Calculated properties

At the GGA-PBE level, LuNiSi [#62] shows a volume of 16.2 Å³ per atom.
At the r²SCAN level, LaCuSe₂ [#14] shows a volume of 23.4 Å³ per atom. Experimentally, it has a volume of 23.06 Å³/atom (diffraction).